crystal; symmetry; system; theory; remark; result; lab value
cubic KO₃Ta; -; (001) plane strained biaxially by -2.4%; hybrid DFT (HSE06); -; calculated min. direct gap 3.686 eV; unstrained KO3Ta (Pm-3m): smallest direct gap 4.15 eV (295 K, spectroscopic ellipsometry)
B19 TiPd; Pmma; +4.5% uniaxial strain along [010], other dimensions held; DFT (PBE); -; "mean nearest-neighbor separation 2.764 Å; minimum first-shell distance around Pd 2.764 Å; first-shell Pd bond distance (max.) 2.958 Å"; -
ordered Ta₀.₅Nb₀.₅As; Imm2, No. 44; (001) plane strained biaxially by -1%; optB88-vdW; -; "E(ε) − E(0) 3.335 meV atom⁻¹; direction-averaged in-plane stress σ_ip (positive for tension) -2.993 GPa"; -
ZnPbO2; P4mm; +1.6% uniaxial strain along [110]; HSE06@PBE; -; calculated bandgap 2.89 eV; -
GeSc₂Te₄; Cccm, No. 66; -; SevenNet-0 (machine-learned potential); -; formation energy per atom -0.84 eV atom⁻¹; -
ordered W₀.₅Mo₀.₅SSe; -; atomically thin sheet, uniaxial strain of +0.8% parallel to the shortest primitive vector; DFT (PBE); -; lowest optical-branch frequency at the BZ center (negative for an imaginary mode) 113.5 1/cm; -
GeN₂Zn; R3̄m, No. 166; +1.5% biaxial (101̄0) strain at constant perpendicular cell length; DFT (r2SCAN); doubtful; harmonic mean of the directional hole effective masses 0.644 m_e; -
HfNbO₄; I4₁/a, No. 88; -; AM05; doubtful; electronic density of states near the Fermi level (within about 0.4 eV) 0.624 states/eV per atom; -
Br₂Mn; C2/m, No. 12; (001) plane strained biaxially by +0.8%; MS2; -; calculated bandgap 2.61 eV; Br2Mn (P-3m1): band gap 4.4 eV (film, 1 layer, 1.7 K, scanning tunnelling spectroscopy)
B1 CdO; -; -; PBE+D3(BJ); -; volume per atom 13.3 Å³ per atom; volume 12.94 Å³/atom (diffraction)
Ge₂NiPt₃Si₂; Pm, No. 6; (001) plane strained biaxially by +1.5%; PET-OMat-S (machine-learned potential); -; "E(ε) − E(0) 4.610 meV atom⁻¹; direction-averaged in-plane stress σ_ip (positive for tension) 3.130 GPa"; -
NbSSe; -; sheet, +1.5% biaxial strain in its plane; GFN1-xTB (tight binding); -; lowest optical-branch frequency at the BZ center (negative for an imaginary mode) 135.4 1/cm; -
L12 Nb₃Si; -; -; DFT (PBEsol); -; electronic density of states near the Fermi level (within about 0.2 eV) 1.032 states/eV per atom; -
Ge₂O₈PbSi; P2, No. 3; -; DFT (PBE); doubtful; harmonic mean of the directional hole effective masses 2.527 m_e; -
Sn; R3̄, No. 148; -; WC; -; volume per atom 30.7 Å³ per atom; Sn (I41/amd): volume 27.06 Å³/atom (298 K, diffraction)
Mg₅O₆Zn; Cmmm, No. 65; (001) plane strained biaxially by +0.5%; DFT (LDA); -; "E(ε) − E(0) 0.478 meV atom⁻¹; direction-averaged in-plane stress σ_ip (positive for tension) 1.629 GPa"; -